MnI2 (C2/m), +0.8% uniaxial strain along [010] | rev-vdW-DF2 | hole effective mass (harmonic mean over directions) 0.667 m_0 | largest atomic spin magnetic moment 4.298 μB | strain energy 0.270 meV per atom | uniaxial stress σ (positive in tension) 0.341 GPa; vs experiment: unstrained MnI2 (trigonal, P-3m1): ordered moment = 4.6 μB (for Mn, 1.3 K)
GeN4Sn2 (Pm) | GGA-PBE | crystal density 5.661 g cm⁻³ | mean NN distance 1.955 Å | unit cell dimension a 8.419 Å | unit cell dimension b 3.347 Å | c 8.658 Å | cell angle beta (conventional cell) 118.3 degrees
C2NbSi (R3m) | GGA-PBE | cell volume per atom 12.4 Å3/atom
InCuO (Cmme) | r²SCAN | theoretical energy band gap 0.00 eV
Cd3S2Te (I-4m2) | r2SCAN+D3(BJ) | B0 55 GPa
monoclinic AlGaO3 | GGA-PBE | electron effective mass m* 0.31 m_0
rutile (O2Ti), (001)-plane biaxial strain: +1%, cell clamped out of plane | PBE0 | theoretical direct band gap 4.076 eV; vs experiment: unstrained O2Ti (rutile, P42/mnm): smallest direct gap = 3.2 eV
GaN6Sc4Y (P4mm), uniaxial strain ε = +1% along [001] | SevenNet-l3i5+D3(BJ) (machine-learned potential) | strain energy 0.607 meV per atom | uniaxial stress σ (positive in tension) 1.552 GPa
O6Pb2TiZr (Amm2), uniaxial strain ε = -1% along [010] | GGA-PBE | cell volume per atom 14.5 Å3/atom
Au2In3Pd (Cmmm), -3% biaxial strain parallel to (100) | GGA-PBEsol | theoretical energy band gap 0.00 eV
BaPb3 (R-3m), -1.5% biaxial strain parallel to (0001) | r²SCAN | lattice strain Δd/d0 of the (0001) planes 0.861 %
Re3NbS5Se3 (P3m1) | rev-vdW-DF2 | density of electronic states g(E) within roughly 0.4 eV on either side of the Fermi level 0.797 states/eV per atom
Mo3Se8W (Imm2), (010)-plane biaxial strain: +3.6%, cell clamped out of plane | PBE+D3(BJ) | theoretical direct band gap 1.048 eV
In2GaAlN4 (Pm), +1% uniaxial strain along [001] | GGA-PBE | theoretical energy band gap 0.70 eV
rutile HfO2 (P42/mnm) | PET-OMAD-S (machine-learned potential) | cell volume per atom 12.4 Å3/atom; vs experiment: HfO2 (P21/c): volume = 11.53 Å³/atom (diffraction)
fluorite-type H2Lu | GGA-PBEsol | theoretical energy band gap 0.00 eV; vs experiment: band gap = 0 eV (a metal, no gap)